Q: What does r2SCAN give for Na2CuO3 (P-1) (no spin)?
A: The mean atomic volume is 11.7 Å3/atom.

Task: estimate the HSE06 result for orthorhombic LuScO₃ (lutetium scandate) (Ibca, #73).
Answer: mean atomic volume 12.9 Å3/atom

Q: What does r²SCAN+rVV10 give for K2Ga3Te4 (C2/m)?
A: The mean atomic volume is 33.6 Å3/atom.

Task: estimate the r2SCAN result for tetragonal MgBF₄I (P4₂/ncm, #138).
Answer: mean atomic volume 17.3 Å3/atom

Q: What does r²SCAN+rVV10 give for γ-lithium orthothiophosphate?
A: The mean atomic volume is 19.3 Å3/atom.

Task: estimate the r2SCAN result for triclinic RuScMg₂O₆ (P1, #1).
Answer: mean atomic volume 10.7 Å3/atom

Q: What does HSE06 give for Sr6Lu17AgO32 (P1)?
A: The mean atomic volume is 13.8 Å3/atom.

Q: What does r2SCAN give for tetragonal Pa₄GdN₅ (P4/nmm, #129)?
A: The mean atomic volume is 15.1 Å3/atom.

Task: estimate the PBE result for rhombohedral V₂BO₆C (R32, #155).
Answer: mean atomic volume 9.5 Å3/atom

Q: What does r²SCAN+rVV10 give for TlGa2F7 (C2/m)?
A: The mean atomic volume is 14.0 Å3/atom.

Task: estimate the r2SCAN result for rhombohedral V₃Li₅O₈ (R3̄m, #166).
Answer: mean atomic volume 8.4 Å3/atom

Q: What does PBE give for hexagonal lithium peroxide?
A: The mean atomic volume is 8.3 Å3/atom.
Measurements on Li2O2 (P63/mmc) find a volume of 8.47 Å³/atom (diffraction).